First-principles data

When rock-salt BaS (+2.4% isotropic strain within the (001) plane) is calculated with PBEsol, the volume is 33.3 Å³ per atom. Measurements on unstrained BaS (Fm-3m) find a volume of 32.58 Å³/atom (diffraction).

We ran PBEsol on Na2PtH4 (I4/mmm) (-1% biaxial strain in the (001) plane) and found that its volume is 12.6 Å³ per atom. Experiment gives unstrained Na2PtH4 (I4/mmm) a volume of 13.49 Å³/atom (diffraction).

When scandium indium gallium nitride (ScInGaN<sub>3</sub>) (#156) is calculated with PBEsol, the hole mass (harmonic mean over directions) is 0.647 m_e, the shear modulus (Hill average) is 106.3 GPa, the Young's modulus (Hill average) is 271.7 GPa, the elastic constant C11 is 377.4 GPa and the elastic constant C12 is 139.1 GPa.

We ran PBEsol on yttrium gallium nitride (YGaN<sub>2</sub>) (#115) (lattice parameters set to InGaN<sub>2</sub> values) and found that its calculated band gap is 0.53 eV.

When BN (#187) is calculated with rev-vdW-DF2, the elastic constant C33 is 35.10 GPa, the elastic constant C44 is 5.89 GPa and the Poisson's ratio (Hill average) is 0.220. As measured, BN (cubic, F-43m) has a Poisson's ratio of 0.15.

When AlBP<sub>2</sub> (#115) is calculated with PBEsol (remark: without LO-TO splitting), the highest zone-center phonon is 666 cm⁻¹.

When zinc-blende SiGe (#216) (-0.8% isotropic strain within the (001) plane) is calculated with r2SCAN, the volume is 21.2 Å³ per atom.

We ran PBEsol on WGeTi (I4mm) and found that its resistivity times mean free path, ρλ (mean over directions) is 18.09 10⁻¹⁶ Ω m², its resistivity times mean free path, ρλ (in the basal plane) is 20.47 10⁻¹⁶ Ω m², its resistivity times mean free path, ρλ (along c) is 14.68 10⁻¹⁶ Ω m², its Poisson's ratio (Hill average) is 0.277, its longitudinal speed of sound in a polycrystal is 5.501 km/s and its transverse speed of sound in a polycrystal is 3.055 km/s.

When tantalum vanadium carbide (Ta<sub>3</sub>VC<sub>2</sub>) (#156) is calculated with PET-OMat-S (machine-learned potential) (remark: without LO-TO splitting), the highest zone-center phonon is 644 cm⁻¹.

We ran HSEsol on 2H-SnS<sub>2</sub> (#164) (-2% isotropic strain within the (0001) plane) and found that its calculated smallest direct gap is 2.675 eV. As measured, unstrained SnS2 (P-3m1) has a smallest direct gap of 2.88 eV (optical measurement).

When potassium magnesium phosphide (KMgP) (#129) is calculated with PET-OMAD-S (machine-learned potential), the volume is 24.5 Å³ per atom.

When rhombohedral perovskite LaAlO<sub>3</sub> ((0001)-plane biaxial strain: +1%, cell clamped out of plane) is calculated with PBEsol, the calculated smallest direct gap is 4.006 eV. Experiment gives unstrained LaAlO3 (R-3c) a band gap of 5.6 eV (single crystal, optical measurement).

When zinc-blende SiC (+2% uniaxial strain parallel to [110]) is calculated with rSCAN, the hole mass (harmonic mean over directions) is 0.463 m_e. As measured, unstrained SiC (3C, F-43m) has a hole mass of 0.45 m_e.

When AlB2-type MoB<sub>2</sub> is calculated with PBEsol, the lattice constant a is 3.018 Å, the lattice constant c is 3.275 Å, the density is 7.558 g/cm³, the mean distance to the nearest neighbour is 1.959 Å and the mean distance from Mo to its 12 nearest neighbours is 2.391 Å. As measured, it has a = 3.026, c = 3.12 Å (C32, 75 at% B) and a density of 7.78 g/cm³ (hexagonal, theoretical density).

When HfMoCO (#156) is calculated with r2SCAN, the calculated band gap is 0.00 eV.

When B2 RhAl (at a pressure of 1.5 GPa) is calculated with PBEsol, the bulk modulus is 220 GPa.